* TlI, sheet, +3% biaxial strain in its plane: PBEsol calculated band gap 2.63 eV
* alpha-cristobalite GeO2: HSE06@PBE calculated band gap 5.10 eV [experiment: GeO2 (rutile, P42/mnm): band gap = 4.6 eV]
* Na4SrTe2F2 (space group P4/mmm): PET-MAD-S 1.6+D3(BJ) (machine-learned potential) energy of formation -1.85 eV per atom
* Mn5FeSn2 (space group Amm2), at 15 GPa: PBEsol net moment 1.16 μB per atom
* BaMnSb2 (space group I4/mmm), under an applied pressure of 3 GPa: SevenNet-0 (machine-learned potential) volume 28.8 Å³ per atom [experiment: BaMnSb2 (I4/mmm) at ambient pressure: volume = 31.22 Å³/atom (diffraction)]
* NiAs-type TiSb (space group P63/mmc), +3% uniaxial strain along [0001], other dimensions held: PBEsol mean distance to the nearest neighbour 2.800 Å, shortest distance from Sb to its first shell of neighbours 2.800 Å, longest distance from Sb to its first shell of neighbours 2.800 Å
* Sn6SSe3Te2 (space group P3m1): MACE-MPA-0 (machine-learned potential) bulk modulus 24 GPa
* Fe2Pd5Cu3B2 (space group F-43m): PBE calculated gap between filled and empty bands at the mesh's k-points, which can be wider than the band gap (0 if under 0.1 eV) 0.00 eV
* hexagonal GdCu5, (0001) in-plane biaxial strain of -1%: PBEsol density of states at the Fermi level 0.580 states/eV per atom, spin polarisation near the Fermi level 7.12 %, mean in-plane stress, positive in tension -1.877 GPa
* LiBO2 (space group I-42d), -1.5% uniaxial strain along [001]: PBEsol (remark: doubtful: the pseudopotential, basis or grid may have caused an error) lowest optical phonon at the zone centre (negative if imaginary) 287.6 cm⁻¹
* ordered PtGe0.5Si0.5 (space group Pmma): PBE longest distance from Ge to its first shell of neighbours 2.613 Å
* Zr4C3N (space group Pm-3m): MACE-MPA-0 (machine-learned potential) longitudinal speed of sound in a polycrystal 8.837 km/s, transverse speed of sound in a polycrystal 5.327 km/s, elastic Debye temperature 748.1 K